{"compound": "cerussite (PbCO3)", "space_group": "Pnma", "method": "BLYP", "average volume per atom [Å³/atom]": 15, "lab value": "volume 13.50 Å³/atom (diffraction)"}
{"compound": "FeSi-type OsSi", "method": "r2SCAN-L", "average volume per atom [Å³/atom]": 14, "lab value": "volume 13.22 Å³/atom (diffraction)"}
{"compound": "L12 Pt3Co", "method": "PBE", "average volume per atom [Å³/atom]": 15, "lab value": "volume 14.06 Å³/atom (diffraction)"}
{"compound": "rock-salt ZrC", "method": "vdW-DF2", "average volume per atom [Å³/atom]": 14, "lab value": "volume 12.98 Å³/atom (298 K, diffraction)"}
{"compound": "α-W2LuKO8", "method": "PBEsol", "average volume per atom [Å³/atom]": 13, "lab value": "volume 12.85 Å³/atom (293 K, diffraction)"}
{"compound": "o-SiP", "method": "OFR2", "average volume per atom [Å³/atom]": 21, "lab value": "volume 20.64 Å³/atom (293 K, diffraction)"}
{"compound": "MnP-type PdGe", "method": "PET-OMat (a learned potential that was trained on PBE), at its own relaxed structure and not DFT's", "average volume per atom [Å³/atom]": 17, "lab value": "volume 15.75 Å³/atom (diffraction)"}
{"compound": "AgBiP2Se6", "space_group": "R-3", "method": "PBE", "average volume per atom [Å³/atom]": 30, "lab value": "volume 25.30 Å³/atom (293 K, diffraction)"}
{"compound": "rhombohedral CsGeBr3", "space_group": "R3m", "method": "HSEsol", "average volume per atom [Å³/atom]": 35}
{"compound": "hexagonal ErSi2", "method": "PBE", "average volume per atom [Å³/atom]": 19}
{"compound": "palmierite-type V2Ba3O8", "method": "vdW-DF2", "average volume per atom [Å³/atom]": 17, "lab value": "volume 15.88 Å³/atom (diffraction)"}
{"compound": "ZnIn2Te4", "space_group": "I-4", "method": "vdW-DF-cx", "average volume per atom [Å³/atom]": 33}
{"compound": "AlN", "system": "at the r2SCAN geometry", "method": "AFQMC", "remark": "in a supercell of 12 atoms, carried to the infinite crystal by the RPA", "average volume per atom [Å³/atom]": 11, "lab value": "volume 10.43 Å³/atom (diffraction)"}
{"compound": "rock-salt GdAs", "method": "r2SCAN+D3", "average volume per atom [Å³/atom]": 25, "lab value": "volume 25.08 Å³/atom (diffraction)"}
{"compound": "GdSi", "space_group": "Pnma", "method": "PBE0", "average volume per atom [Å³/atom]": 22, "lab value": "volume 22.12 Å³/atom (diffraction)"}
{"compound": "B2 GaRh", "space_group": "Pm-3m", "method": "revPBE+D3", "average volume per atom [Å³/atom]": 13, "lab value": "volume 13.55 Å³/atom (diffraction)"}
{"compound": "SnP2S6", "space_group": "R3", "method": "MS2", "average volume per atom [Å³/atom]": 25}
{"compound": "Li(H2SeO3)(HSeO3)", "space_group": "Pc", "method": "r2SCAN+D3", "average volume per atom [Å³/atom]": 10, "lab value": "volume 10.82 Å³/atom (diffraction)"}
{"compound": "alpha-ThSi2-type LaSi2", "space_group": "I41/amd", "method": "optB86b-vdW", "average volume per atom [Å³/atom]": 22}
{"compound": "SrAuSi3", "space_group": "I4mm", "method": "revTPSS", "average volume per atom [Å³/atom]": 19}
{"compound": "rhombohedral Bi2Te3", "space_group": "R-3m", "method": "optB86b-vdW", "average volume per atom [Å³/atom]": 35, "lab value": "volume 33.95 Å³/atom (diffraction)"}
{"compound": "pyrophanite (TiMnO3)", "method": "AM05", "average volume per atom [Å³/atom]": 10, "lab value": "volume 10.89 Å³/atom (diffraction)"}
{"compound": "InCsTe2", "space_group": "C2/c", "method": "B3LYP", "average volume per atom [Å³/atom]": 48, "lab value": "volume 42.56 Å³/atom (293 K, diffraction)"}
{"compound": "La3Ni", "space_group": "Pnma", "method": "PBEsol", "average volume per atom [Å³/atom]": 28}
{"compound": "SbTeI", "space_group": "C2/m", "method": "HSE06+D3", "average volume per atom [Å³/atom]": 33, "lab value": "volume 34.63 Å³/atom (diffraction)"}
{"compound": "TaCl4", "space_group": "C2/m", "method": "r2SCAN", "average volume per atom [Å³/atom]": 26, "lab value": "volume 24.57 Å³/atom (diffraction)"}
{"compound": "rock-salt HfN", "method": "vdW-DF-cx", "average volume per atom [Å³/atom]": 11, "lab value": "volume 11.53 Å³/atom (diffraction)"}
{"compound": "spinel Cr2FeS4", "method": "PBE0", "average volume per atom [Å³/atom]": 18, "lab value": "volume 17.83 Å³/atom (diffraction)"}
{"compound": "thio-LISICON Li4GeS4", "method": "LAK", "average volume per atom [Å³/atom]": 19, "lab value": "volume 18.59 Å³/atom (diffraction)"}
{"compound": "zinc-blende GaSb", "space_group": "F-43m", "method": "vdW-DF3-opt2", "average volume per atom [Å³/atom]": 29}
{"compound": "Ag3CuS2", "space_group": "I41/amd", "method": "optB86b-vdW", "average volume per atom [Å³/atom]": 18, "lab value": "volume 18.41 Å³/atom (diffraction)"}
{"compound": "MnBaF4", "space_group": "Cmc21", "method": "optB86b-vdW", "average volume per atom [Å³/atom]": 16, "lab value": "volume 15.93 Å³/atom (245 K, diffraction)"}